Simulation summary

NaAcFeH<sub>6</sub> (No. 156), neutral native H interstitial, 27-atom cell / DFT (PBEsol) / calculated maximum bandgap in the neighbourhood of the Fermi energy: 0.437 eV / calculated energy separation between the highest filled and lowest empty states: 0.000 eV
In<sub>3</sub>Al<sub>3</sub>PAs<sub>5</sub> (No. 1), Sn at the P position, 1 in 4 / WC / calculated maximum bandgap in the neighbourhood of the Fermi energy: 0.489 eV / calculated energy separation between the highest filled and lowest empty states: 0.000 eV
LiCrP2O7 (P21), neutral O vacancy (site 1 of 7), 44-atom cell / DFT (PBEsol) / calculated maximum bandgap in the neighbourhood of the Fermi energy: 0.976 eV / calculated energy separation between the highest filled and lowest empty states: 0.976 eV
Cd<sub>5</sub>Zn<sub>3</sub>S<sub>7</sub>Te (No. 8), neutral S monovacancy (site 5 of 5), 32-atom cell / SOGGA11-X / calculated maximum bandgap in the neighbourhood of the Fermi energy: 3.289 eV / calculated energy separation between the highest filled and lowest empty states: 3.289 eV
iron disilicide (FeSi<sub>2</sub>) (No. 64), Hf at the Fe position (site 2 of 2), 1 in 16 / DFT (PBEsol) / calculated maximum bandgap in the neighbourhood of the Fermi energy: 0.455 eV / calculated energy separation between the highest filled and lowest empty states: 0.455 eV; vs expt.: undoped FeSi2 (β, Cmce): band gap = 0.85 eV (direct)
SrMnF<sub>5</sub> (No. 15) / HISS (remark: not the ground state; doubtful) / calculated maximum bandgap in the neighbourhood of the Fermi energy: 4.494 eV
Pb4SSeTe2 (Pm), neutral V_Pb (next to 1 S), 32-atom cell / r2SCAN meta-GGA / calculated maximum bandgap in the neighbourhood of the Fermi energy: 0.512 eV / calculated energy separation between the highest filled and lowest empty states: 0.000 eV
TlSbP<sub>2</sub>S<sub>6</sub> (No. 4), Cd at the Tl position, 1 in 4 / r2SCAN meta-GGA (remark: doubtful) / calculated maximum bandgap in the neighbourhood of the Fermi energy: 0.955 eV; vs expt.: undoped TlSbP2S6 (P21): band gap = 2.34 eV (powder, diffuse reflectance)
Zr<sub>2</sub>SnPtSe<sub>8</sub> (No. 156), neutral Pt-on-Zr antisite (site 1 of 2), 36-atom cell / HSE06+D3(BJ) / calculated maximum bandgap in the neighbourhood of the Fermi energy: 0.666 eV / calculated energy separation between the highest filled and lowest empty states: 0.666 eV
Hf<sub>3</sub>PtSe<sub>8</sub> (No. 12) / HSE06+D3(BJ) / calculated maximum bandgap in the neighbourhood of the Fermi energy: 0.929 eV / calculated energy separation between the highest filled and lowest empty states: 0.929 eV
SrGeBr<sub>4</sub> (No. 5), Ga at the Ge position, 1 in 6 / r²SCAN+rVV10 / calculated maximum bandgap in the neighbourhood of the Fermi energy: 1.413 eV / calculated energy separation between the highest filled and lowest empty states: 0.956 eV
ordered Sn<sub>0.5</sub>Ge<sub>0.5</sub>Te (No. 6) / DFT-LDA / calculated maximum bandgap in the neighbourhood of the Fermi energy: 0.306 eV / calculated energy separation between the highest filled and lowest empty states: 0.306 eV
Ga2Al2NP3 (P3m1), C substituting for P (next to 1 Al and 3 Ga), 8.33% C / r²SCAN+D3(BJ)-ATM / calculated maximum bandgap in the neighbourhood of the Fermi energy: 0.541 eV / calculated energy separation between the highest filled and lowest empty states: 0.000 eV
gamma-tellurium(IV) oxide (No. 19) / r²SCAN+rVV10 / calculated maximum bandgap in the neighbourhood of the Fermi energy: 3.461 eV / calculated energy separation between the highest filled and lowest empty states: 3.461 eV; vs expt.: TeO2 (amorphous): optical gap = 3.79 eV (UV optical absorption)
MgGa<sub>2</sub>Se<sub>2</sub>Te<sub>2</sub> (No. 5), Li at the Mg position, 1 in 5 / DFT (PBEsol) (remark: doubtful: the moment doesn't fit the electron count, so bands are partly filled on this k-mesh) / calculated maximum bandgap in the neighbourhood of the Fermi energy: 1.363 eV / calculated energy separation between the highest filled and lowest empty states: 0.000 eV
CoPtF<sub>6</sub> (No. 148), Ga at the Co position, 1 in 4 / B3PW91 (remark: doubtful: the moment doesn't fit the electron count, so bands are partly filled on this k-mesh) / calculated maximum bandgap in the neighbourhood of the Fermi energy: 1.436 eV / calculated energy separation between the highest filled and lowest empty states: 0.000 eV / net spin magnetisation per cell: 9 μ_B / maximum site-projected spin moment: 2.755 μ_B